First-principles data

When a nanosheet of W2Mo2Se3STe4 is calculated with PBEsol (remark: doubtful), the ionization energy is 5.58 eV.

We ran PBE+D3(BJ) on a sheet of Janus SnSSe in P3m1 (1 layer) (remark: doubtful) and found that its ionization energy is 6.30 eV.

We ran HSEsol on the (100) facet of rutile TiO2 (t_film = 11.5 Å) and found that its ionization energy is 8.75 eV. As measured, TiO2 (P42/mnm) has an ionisation energy of 8.2 eV ((110) face).

We ran PBE+D3(BJ) on a nanosheet of Sn2S3Se in Cm (2L) (remark: doubtful) and found that its ionization energy is 6.12 eV.

When the (010) facet of monoclinic Ga2S3 in Cc (t_film = 9.5 Å) is calculated with PBE0@PBE, the ionization energy is 7.20 eV.

When the (0001) facet of beta-Ge3N4 in P63/m (t_film = 6.1 Å) is calculated with PBE0@PBE, the ionization energy is 7.38 eV.

We ran HSE06@PBE on the (11-20) facet of NaBiF4 in R-3m (t_film = 6.0 Å) and found that its ionization energy is 7.32 eV.

When the (001) surface of anhydrite (CaSO4) in Cmcm (7.0 Å film) is calculated with r²SCAN+D3(BJ), the ionization energy is 7.49 eV.

When the (100) facet of In3Ga2PAs4 in Imm2 (t_film = 8.4 Å) is calculated with PBE, the ionization energy is 4.91 eV.

When the (11-20) facet of Al5PAs4 in R3m (t_film = 8.0 Å) is calculated with HSEsol, the ionization energy is 5.93 eV.

When the (100) facet of CsCNO in Pnma (t_film = 3.9 Å) is calculated with HSE06@PBE, the ionization energy is 6.86 eV.

We ran r²SCAN on the (110) facet of stishovite (SiO2) in P42/mnm (t_film = 14.7 Å) and found that its ionization energy is 8.20 eV. In the lab, SiO2 (amorphous) shows an ionisation energy of 9.4 eV.

We ran PBEsol on the (11-20) facet of GaBP2 in P3m1 (t_film = 5.2 Å) and found that its ionization energy is 5.34 eV.

We ran r²SCAN on the (110) facet of zincblende AlAs in F-43m (t_film = 12.0 Å) and found that its ionization energy is 5.62 eV. Experimentally, AlAs (F-43m) has an ionisation energy of 6 eV.

We ran LDA on a sheet of Ti2N2ClBr in R3m (1 layer) (remark: doubtful) and found that its ionization energy is 5.96 eV.

We ran HSE06@PBE on a nanosheet of AlBr3 in C2/m (2L) and found that its ionization energy is 7.78 eV.

We ran PBEsol on the (10-10) facet of MgZnO2 in R-3m (t_film = 5.3 Å) and found that its ionization energy is 4.93 eV.

We ran RPBE on the (110) facet of Ga2PSb in Pmn21 (t_film = 10.7 Å) and found that its ionization energy is 4.76 eV.

When the (010) facet of InGaAl2P4 in Cm (t_film = 3.9 Å) is calculated with PBEsol, the ionization energy is 5.78 eV.

We ran LDA+U on the (001) facet of rutile-type VF2 (t_film = 8.2 Å) and found that its ionization energy is 3.09 eV.

We ran PBE on the (11-20) surface of GaAlNP in R3m (7.1 Å film) and found that its ionization energy is 5.40 eV.

When the (0001) facet of ScInO3 in R-3 (t_film = 14.2 Å) is calculated with PBEsol, the ionization energy is 6.19 eV.

When the (001) facet of Si-I (film thickness: 5.4 Å, termination: H) is calculated with HSE06, the ionization energy is 5.87 eV.

We ran LDA on a (10-10) film of MgCd2Zn3O6 (about 10 Å thick ({11-20} on the underlying hexagonal axes), with Hg for the outermost Cd) and found that its ionization energy is 6.43 eV.

We ran HSE06@PBE on the (010) facet of GaAlN2 in Pmc21 (t_film = 16.5 Å) and found that its ionization energy is 6.65 eV.

We ran PBEsol+D3 on a nanosheet of SiS2 in P21/c (2L) and found that its ionization energy is 6.45 eV.

We ran LDA on the (11-20) facet of CdHgTe2 in R3m (t_film = 4.7 Å) and found that its ionization energy is 5.29 eV.

We ran PBEsol on the (11-20) facet of BAlN2 in P3m1 (t_film = 7.1 Å) and found that its ionization energy is 5.00 eV.

We ran PBE on the (11-20) facet of SnGeSeTe in R3m (t_film = 6.4 Å) and found that its ionization energy is 4.72 eV.

We ran PBE on the (111) surface of C in Fd-3m (4.1 Å film, hydrogen-capped) and found that its ionization energy is 4.09 eV.

When the (110) facet of Mg2SO in P4/mmm (t_film = 9.7 Å) is calculated with PBE, the ionization energy is 5.56 eV.

When the (11-20) facet of Cd2AsI in R3m (t_film = 4.5 Å) is calculated with PBEsol, the ionization energy is 5.56 eV.